Computed values

- HfZr3N2 [P-3m1]: r2SCAN meta-GGA V/N 16.1 Å³ per atom
- Pd5Te7 [C2/m, No. 12]: r2SCAN meta-GGA V/N 24.4 Å³ per atom
- L21 Co2HfSn: r2SCAN meta-GGA V/N 15.1 Å³ per atom [expt.: volume 15.03 Å³/atom (diffraction)]
- MoPd7 [P4/mmm, No. 123]: r2SCAN meta-GGA V/N 14.8 Å³ per atom
- K3Tl(TeO3)2 [P-3, No. 147]: r2SCAN meta-GGA V/N 20.5 Å³ per atom
- ZrW2O8 [C2/c, No. 15]: r2SCAN meta-GGA V/N 12.9 Å³ per atom [expt.: ZrW2O8 (P213): volume 17.44 Å³/atom (diffraction)]
- CuSeCN [R3m, No. 160]: HSE06 hybrid DFT V/N 20.5 Å³ per atom
- Y6WO12 [R-3, No. 148]: r2SCAN+rVV10 V/N 13.4 Å³ per atom [expt.: volume 13.48 Å³/atom (diffraction)]
- Sc5Sb4S [I4/m, No. 87]: r2SCAN+rVV10 V/N 23.6 Å³ per atom
- Mg2Sn2AsP3 [C2]: r2SCANh V/N 25.5 Å³ per atom
- K2CuNbSe4 [Fddd, No. 70]: HSEsol V/N 28.5 Å³ per atom
- CuHgInTe3 [Cm, No. 8]: HSE06+D3 V/N 30.4 Å³ per atom
- TiO2-II: HSE06 hybrid DFT V/N 10.1 Å³ per atom [expt.: TiO2 (P42/mnm): volume 10.39 Å³/atom (300 K, diffraction)]
- Ag2HgGeSeS3 [Cm, No. 8]: r2SCAN meta-GGA V/N 23.9 Å³ per atom
- ordered CdTe0.75Se0.25 [Pmm2, No. 25]: HSEsol V/N 32.4 Å³ per atom
- ordered BeGe0.5Si0.5As2 [I-4, No. 82]: r2SCAN meta-GGA V/N 19.4 Å³ per atom